Computed values

Formula & Space group & Case & Method & Remark & Mean atomic volume [Å³ per atom] & measured \\
\hline
Cu2 O3 Si1 & Cmc2_1 & -0.8% equibiaxial strain in (100) & rVV10 & - & 13.2 & - \\
HfTeH2 & R3m & - & GGA-PBEsol & - & 13.3 & - \\
Ag2 Pt3 Sr1 & P6/mmm & - & vdW-DF-cx & - & 19.3 & - \\
Ag2 Hg1 Pb1 S2 Se2 & Fmm2 & - & r²SCAN & - & 27.2 & - \\
Ga4 Ti2 Y1 & I4/mmm & - & r²SCAN & - & 17.6 & volume 17.65 Å³/atom (diffraction) \\
Ca3P2O8 & C2/m & - & GGA-PBEsol & doubtful: it relaxed to a cell whose proportions differ from the given one's by over 8% & 11.3 & Ca3P2O8 (R-3m): volume 11.42 Å³/atom (diffraction) \\
Si4GeSn3 & P2 & +1.2% uniaxial strain along [001] & r2SCAN+SOC & - & 25.6 & - \\
As3 Ga2 In1 & C2/m & - & PET-OMAD-S (machine-learned potential) & - & 24.8 & - \\
Ag1 Al3 Ni2 & P2/m & - & HSE & - & 13.2 & - \\
ordered MgSe0.5S0.5 & P4/nmm & superlattice period 2 + 2 & MS-PBEl & - & 19.4 & - \\
Ag3 Co3 O4 & R-3m & - & PET-OMat-S (machine-learned potential) & not the ground state & 16.1 & - \\
As1 Bi3 Ga2 In2 & Pmm2 & - & r²SCAN & - & 32.6 & - \\
In1 Sb1 Se2 & R-3m & - & PET-OMat-S (machine-learned potential) & - & 28.1 & - \\
SrGeO3 & Pm-3m & at 10 GPa & r²SCAN & - & 10.5 & SrGeO3 (C2/c) at ambient pressure: volume 15.91 Å³/atom (293 K, diffraction) \\
Mg1 O1 Sc2 & R-3m & - & MACE-MPA-0 (machine-learned potential) & - & 17.2 & - \\
Ga3 Ni1 Rh2 Zr3 & P-62m & - & HISS & - & 16.2 & - \\
silver phosphide (Ag3P) & Pmmn & - & HSE & - & 17.2 & - \\
Al4 Ga1 In1 Pd4 & C2/m & at p = 6 GPa & HSE & - & 16.1 & - \\
F1 Li1 Rb2 Te1 & P4/mmm & - & r²SCAN & - & 29.0 & - \\
In1 Lu3 Ru2 & P4/mmm & - & r²SCAN & - & 20.4 & - \\
tetragonal Sr2ZnMoO6 & - & - & HSE & - & 12.4 & volume 12.46 Å³/atom (diffraction) \\
Au3AgCu2 & P4/mmm & - & EAM (force field) & - & 15.2 & - \\
Ac2 Lu2 S1 Te5 & Cm & -0.8% equibiaxial strain in (010) & GGA-PBEsol & - & 31.1 & - \\
TaNb2 & Cmmm & - & r2SCAN+D3(BJ) & - & 17.7 & - \\
Ag1 Cu4 Nb1 & F-43m & - & r²SCAN & - & 13.3 & - \\
Ag1 Ru2 & P6_3/mmc & - & GGA-PBEsol & - & 14.5 & - \\
Ga2 In1 Sb3 & C2/m & - & r²SCAN & - & 31.2 & - \\
Au2 Ba1 Mg1 Si2 & P-3m1 & - & r²SCAN & - & 21.7 & - \\
YHfZr2N & P4/mmm & - & mBEEF & - & 19.5 & - \\
Ag1 Cu3 Pd2 & P4/mmm & - & r2SCAN+SOC & - & 13.6 & - \\
Ag1 Br4 I2 Na2 Y1 & P1 & - & GGA-PBEsol & - & 32.6 & - \\
As1 Ca2 Rh3 & R-3m & +0.5% equibiaxial strain in (0001) & HSE & - & 17.5 & - \\